K2Mo3O10 (C2/c): calculated and measured properties

### Static dielectric constant
| source | value | notes |
|---|---|---|
| BLYP | 9.78 | calculated |
| PBE+D3 | 8.9 | calculated |
| r2SCAN meta-GGA | 8.51 | calculated |
| B3LYP | 9.3 | calculated |
| r2SCAN+D3 | 8.17 | calculated |
| PBE0 | 9.92 | calculated |
| DFT (PBE) | 10.9 | calculated |
| DFT (PBEsol) | 9.73 | calculated |
| HSE06+D3 | 8.08 | calculated |
| HSE06 hybrid DFT | 9.83 | calculated |
| DFT-LDA | 8.58 | calculated |
| PBE+U | 10.9 | calculated |
| HSEsol | 9.09 | calculated |
| r2SCANh | 8.4 | calculated |
| measured | 5.6 | ceramic, microwave, sintered at 520 C |

### Volume
| source | value | notes |
|---|---|---|
| DFT (PBEsol) | 16.41 Å³/atom | calculated |
| DFT (PBE) | 17.68 Å³/atom | calculated |
| PBE+U | 17.79 Å³/atom | calculated |
| DFT-LDA | 14.94 Å³/atom | calculated |
| r2SCAN+D3 | 15.83 Å³/atom | calculated |
| PBE0 | 17.07 Å³/atom | calculated |
| r2SCAN+U | 16.31 Å³/atom | calculated |
| BLYP | 18.81 Å³/atom | calculated |
| HSE06+D3 | 15.74 Å³/atom | calculated |
| HSE06 hybrid DFT | 17.06 Å³/atom | calculated |
| r2SCAN meta-GGA | 16.29 Å³/atom | calculated |
| r2SCAN+rVV10 | 15.66 Å³/atom | calculated |
| B3LYP | 17.87 Å³/atom | calculated |
| HSEsol | 16.18 Å³/atom | calculated |
| measured | 16.02 Å³/atom | diffraction |

### Density
| source | value | notes |
|---|---|---|
| r2SCAN+U | 3.57 g/cm³ | calculated |
| r2SCAN0 | 3.61 g/cm³ | calculated |
| r2SCANh | 3.59 g/cm³ | calculated |
| r2SCAN meta-GGA | 3.58 g/cm³ | calculated |
| r2SCAN+rVV10 | 3.72 g/cm³ | calculated |
| HSE06 hybrid DFT | 3.41 g/cm³ | calculated |
| measured | 3.64 g/cm³ | single crystal, X-ray density, X-ray diffraction |
| measured | 3.6 g/cm³ | single crystal, experimental density, direct density measurement |